DFT results

- cubic pyrochlore yttrium pyrogermanate: r²SCAN net magnetic moment 0.00 μB per atom
- La2Sc2SnGeO (C2/m): r²SCAN density 5.88 g/cm³, energy above competing phases 3 meV/atom, cohesive energy 5.33 eV/atom, states at Fermi level 0.37 per eV per atom
- Ag2SbAsO6 (Imma): r²SCAN density 6.82 g/cm³, energy above competing phases 42 meV/atom, cohesive energy 3.85 eV/atom
- Al2Ag2TeS3 (C2): HSE06 calculated band gap 2.62 eV
- Nb2CrO3 (P4/mmm): r²SCAN shear modulus 140 GPa, Young's modulus 352 GPa
- SnTeO4F2 (P-421m), no spin: r2SCAN+rVV10 density 5.88 g/cm³, cohesive energy 4.06 eV/atom
- KAs3O6 (P2_1): HSEsol calculated band gap 4.76 eV
- AlCa2SrO4F (I4/mcm): r²SCAN volume 12.6 Å³ per atom
- OsSeS (P2_13): r²SCAN formation energy -0.37 eV per atom
- AlInCu2Pt2Hf2 (P-4m2): r²SCAN volume 16.3 Å³ per atom
- Pt30Rh6Y11Ca (P-3m1): r²SCAN shear modulus 78 GPa, Young's modulus 204 GPa
- YHfAu6 (P21/m): r²SCAN shear modulus 39 GPa, Young's modulus 107 GPa
- Li2Hf3Te7 (R3): r2SCAN+rVV10 bulk modulus 30 GPa
- Sc7CuO12 (R-3): r²SCAN shear modulus 81 GPa, Young's modulus 210 GPa
- anti-Ruddlesden-Popper Ba4Sb2O: r²SCAN volume 36.5 Å³ per atom [experimental value: volume 33.55 Å³/atom (diffraction)]
- TiSnO3 (R3m), (10-11) surface: r²SCAN (remark: may be polar) surface energy 0.73 J/m²